Calculated properties

Within HSE06, BaZrAs2O8 in P-3, no. 147 is found to have a theoretical band gap of 5.89 eV.
SrLa2Al2 in Cmmm, no. 65 was studied in r2SCAN+SOC, where its theoretical band gap equals 0.00 eV.
MgHg6Te7 in R3m (+1.6% uniaxial strain along [0001]) was studied in HSE06, where its theoretical band gap equals 0.15 eV.
YAlO3 in Pnma, no. 62 (at p = 6 GPa) was studied in PBEsol, where its theoretical band gap equals 5.71 eV.
Within HSE06, Ga2BP3 in Imm2 (on the lattice of Al2BP3) is found to have a theoretical band gap of 1.53 eV.
Within r2SCAN, ScAgO2 in P63/mmc, no. 194 (at p = 4 GPa) is found to have a theoretical band gap of 2.59 eV. Experimentally, ScAgO2 (R-3m) at ambient pressure has an optical gap of 3.8 eV (powder, diffuse reflectance).
Within HSE06, SrMgCdH6 in P312, no. 149 is found to have a theoretical band gap of 3.08 eV.
ZnPd2Cu in Fm-3m, no. 225 (ε_biax = +1.6% in the (110) plane) was studied in LDA, where its theoretical band gap equals 0.00 eV.